{"compound": "(11-20) Hg2SeTe surface", "space_group": "P3m1, no. 156", "system": "6.6 Å thin film", "method": "HSEsol", "calculated direct band gap [eV]": 1.782}
{"compound": "SnS2", "space_group": "I-42d", "method": "r²SCAN", "calculated direct band gap [eV]": 2.369, "lab value": "SnS2 (P-3m1): smallest direct gap 2.88 eV (optical measurement)"}
{"compound": "(1 1 0) zinc blende carborundum surface", "system": "H-terminated 4.6 Å slab", "method": "HSE06@PBE", "calculated direct band gap [eV]": 3.861, "lab value": "bulk SiC (cubic, F-43m): smallest direct gap 6.0 eV (300 K)"}
{"compound": "AlB3P2As2", "space_group": "R3m, no. 160", "method": "LDA", "calculated direct band gap [eV]": 1.422}
{"compound": "ZnIn2S4", "space_group": "P63mc", "method": "r²SCAN+D3(BJ)-ATM", "calculated direct band gap [eV]": 0.542, "lab value": "band gap 2.5 eV (hexagonal, powder, 300 K, UV-Vis diffuse reflectance)"}
{"compound": "barium zinc oxysulfide", "space_group": "Cmcm, no. 63", "method": "optB88-vdW", "calculated direct band gap [eV]": 2.593}
{"compound": "(0001) β-trisilicon tetranitride surface", "space_group": "P63/m, no. 176", "system": "5.8 Å thin film", "method": "PBE+D3", "calculated direct band gap [eV]": 2.372, "lab value": "bulk Si3N4 (c (cubic), Fd-3m): band gap 4.8 eV"}
{"compound": "BiSb5Te9", "space_group": "Cm, no. 8", "system": "sheet, 2L", "method": "PBE+D3(BJ)", "calculated direct band gap [eV]": 0.451}